## Cd₅Se₃Te₂ (R3m, no. 160), +1.5% uniaxial strain along [0001]
N12 results
remark: doubtful: the gap is so narrow that the bands may be crossed or inverted
calculated minimum direct energy gap: 0.116 eV
experiment: CdSe0.6Te0.4 (hexagonal, P63mc): band gap = 1.55 eV (film, optical absorption)

## As₂Se₃ (diarsenic triselenide) (Pnma, no. 62), on the lattice of As2S3
HSE06+D3(BJ) results
calculated minimum direct energy gap: 1.256 eV
experiment: unstrained As2Se3 (phase not stated): smallest direct gap = 2.0 eV (single crystal, 300 K, optical absorption)

## LiThNSe (R3̄m, no. 166), +6.75% shear strain between [11-20] and [1-100]
hybrid DFT (HSE06) results
calculated minimum direct energy gap: 2.878 eV
elastic strain energy: 12.19 meV per atom
shearing stress (τ): 3.045 GPa

## gallium indium aluminum nitride GaIn₂AlN₄ (Cmmm, no. 65)
B1WC results
calculated minimum direct energy gap: 1.746 eV

## Bi₂LuO₄F (C2/m, no. 12)
PBE0 results
calculated minimum direct energy gap: 4.655 eV

## sodium aluminum selenide NaAlSe₂ (C2, no. 5), -2.4% uniaxial strain along [010]
RS-DDH results
calculated minimum direct energy gap: 5.076 eV

## AlBAs2 (R3m), at 20 GPa
PBE0 results
calculated minimum direct energy gap: 2.473 eV

## Sn₂Cd₃SSe₄ (Imm2, no. 44), on the lattice of Zn2Cd3SSe4
r2SCANh results
calculated minimum direct energy gap: 1.453 eV

## SbO₂ (antimony dioxide) (C2/m, no. 12)
HSE06+D3(BJ) results
calculated minimum direct energy gap: 3.388 eV
experiment: SbO2 (Pna21): band gap = 3.26 eV (powder, UV-vis absorption at room temperature)

## CuSiAsO (R3m, no. 160)
PBEsol+D3 results
calculated minimum direct energy gap: 0.190 eV

## K2H2Se (C2/c), on the lattice of K2H2Te
DFT (PBEsol) results
calculated minimum direct energy gap: 3.123 eV

## K2ThSnSeS3 (Pm)
DD-r2SCANH+SOC results
calculated minimum direct energy gap: 2.696 eV

## B₃PAsSb (Imm2, no. 44), at 9 GPa
hybrid DFT (HSE06) results
calculated minimum direct energy gap: 1.164 eV

## Mg3Zn3S2Te3Se (Cm), -2% uniaxial strain along [010]
N12-SX results
calculated minimum direct energy gap: 2.469 eV

## Zn2SSe (P3m1)
DFT (r2SCAN) results
calculated minimum direct energy gap: 2.094 eV

## brownmillerite barium indium oxide, -1.2% uniaxial strain along [100]
DFT (LDA) results
calculated minimum direct energy gap: 0.927 eV
experiment: Ba2In2O5 (Ima2): optical gap = 2.94 eV (at an unstated temperature, by diffuse reflectance spectroscopy, on a polycrystal)

## CsAlSi (P63/mmc)
M05-2X results
calculated minimum direct energy gap: 2.227 eV

## KTlSeS (Ima2, no. 46)
hybrid DFT (HSE06) results
calculated minimum direct energy gap: 2.132 eV

## cadmium mercury zinc telluride CdHg₃ZnTe₅ (Imm2, no. 44), at 2 GPa
r2SCAN0 results
calculated minimum direct energy gap: 1.458 eV

## barium zinc oxide Ba₂ZnO₃ (Immm, no. 71)
DFT (r2SCAN) results
calculated minimum direct energy gap: 2.717 eV

## InGaAl2N4 (P-42m), +2% biaxial strain in the (001) plane, other dimensions held
PBEsol+D3(BJ) results
calculated minimum direct energy gap: 1.738 eV

## β-selenious anhydride
GW (G₀W₀@r2SCAN) results
calculated minimum direct energy gap: 5.977 eV

## delafossite YCuO2 (R-3m)
TASK results
calculated minimum direct energy gap: 3.530 eV

## tin hafnium oxide SnHfO₃ (R3m, no. 160), -4.5% biaxial strain in the (0001) plane, other dimensions held
hybrid DFT (HSE06) results
calculated minimum direct energy gap: 3.560 eV